First-principles data

formula & space group & expt. & theory & volume [Å³ per atom] \\
\hline
CsCdPO$_{4}$ & P$\bar{3}$ & CsCdPO4 (P21): volume = 17.27 Å³/atom (100 K, diffraction) & r²SCAN & 18 \\
Lu$_{2}$MnO$_{2}$I$_{4}$ & P$\bar{4}$m2 & - & r²SCAN+rVV10 & 27 \\
TiFe3 & Pm-3m & - & r²SCAN & 13 \\
NaLaS$_{2}$ & R3m & - & r²SCAN+rVV10 & 26 \\